{"compound": "KRb2AsF6", "space_group": "#225", "method": "MACE-MPA-0 (machine-learned potential)", "atomic volume [Å³/atom]": 20.0}
{"compound": "PdNi3Ge2Si2", "space_group": "Pm", "method": "PBEsol", "remark": "doubtful: it includes the strain energy of another functional's geometry", "enthalpy of formation [eV/atom]": -0.46}
{"compound": "Ge3Si", "space_group": "P-6m2", "system": "+3% uniaxial strain along [0001]", "method": "r2SCAN", "lowest ω_opt(Γ) (< 0 if imaginary) [cm⁻¹]": 53.73}
{"compound": "CdZn11", "space_group": "Pmm2", "system": "+1% biaxial strain in the (100) plane, other dimensions held", "method": "PBE", "remark": "doubtful", "density of states within about 0.4 eV of the Fermi energy [states/eV per atom]": 0.264}
{"compound": "B2 FeCo", "space_group": "#221", "system": "at 6 GPa", "method": "rSCAN", "total magnetic moment per atom [Bohr magnetons per atom]": 2.39, "experiment": "Fe0.5Co0.5 (Pm-3m) at ambient pressure: saturation moment per atom = 2.42 μB (magnetization)"}
{"compound": "Rh-Co-Cu-Al compound RhCo2CuAl2", "space_group": "#115", "method": "PBEsol", "enthalpy of formation [eV/atom]": 0.11}
{"compound": "BiPbSbTe4", "space_group": "#119", "system": "at 4 GPa", "method": "revPBE", "calculated band-gap energy [eV]": 0.00}
{"compound": "lead oxide (PbO)", "system": "2D sheet, on the lattice of SnO", "method": "GLLB-SC", "remark": "doubtful", "mh* (harmonic average over directions) [m₀]": 2.960}
{"compound": "Cd4TeSe2S", "space_group": "#111", "method": "r2SCAN", "Voigt–Reuss–Hill shear modulus [GPa]": 14.92, "modulus of elasticity (Hill average) [GPa]": 40.74, "elastic modulus C11 [GPa]": 61.89, "elastic modulus C12 [GPa]": 44.67, "elastic modulus C13 [GPa]": 44.90}
{"compound": "InGaAl2N4", "space_group": "Pmm2", "method": "HSE06@PBE", "calculated smallest valence-to-conduction band gap at the same k-point [eV]": 2.239}
{"compound": "Mn-Fe-Pd compound MnFePd6", "space_group": "#123", "method": "RPBE", "total magnetic moment per atom [Bohr magnetons per atom]": 1.10}
{"compound": "HgNO3", "space_group": "#160", "method": "MACE-MPA-0 (machine-learned potential)", "remark": "doubtful: it relaxed to a cell whose proportions differ from the given one's by over 8%", "elastic modulus C44 [GPa]": 1.32, "Voigt-Reuss-Hill Poisson ratio ν_VRH": 0.426, "polycrystalline P-wave velocity [km s⁻¹]": 2.233, "isotropic aggregate VS [km s⁻¹]": 0.800, "θD from the mean sound velocity [K]": 102.8}